Computed values

ThC2O6 [I-42d, No. 122]
functional: the learned potential PET-MAD, at its own relaxed structure and not DFT's
volume in a learned potential, at its own relaxed structure: 16.57 Å³ per atom
formation energy in a learned potential, at its own relaxed structures: -2.250 eV per atom
energy above rivals in a learned potential, at its own relaxed structures: 151 meV per atom

SrSnF6 [P42/m, No. 84]
functional: the learned potential PET-MAD, at its own relaxed structure and not DFT's
volume in a learned potential, at its own relaxed structure: 14.71 Å³ per atom
formation energy in a learned potential, at its own relaxed structures: -3.341 eV per atom
energy above rivals in a learned potential, at its own relaxed structures: -57 meV per atom

Bi2Pd3S6 [C2/m, No. 12]
functional: the learned potential PET-MAD, at its own relaxed structure and not DFT's
volume in a learned potential, at its own relaxed structure: 21.26 Å³ per atom
formation energy in a learned potential, at its own relaxed structures: -0.391 eV per atom
energy above rivals in a learned potential, at its own relaxed structures: 63 meV per atom

gold(III) oxide [P3121, No. 152]
functional: the learned potential PET-MAD, at its own relaxed structure and not DFT's
volume in a learned potential, at its own relaxed structure: 14.44 Å³ per atom
formation energy in a learned potential, at its own relaxed structures: -0.010 eV per atom
energy above rivals in a learned potential, at its own relaxed structures: 124 meV per atom
lab value: Au2O3 (Fdd2): volume = 12.95 Å³/atom (diffraction), formation enthalpy = -13 kJ/mol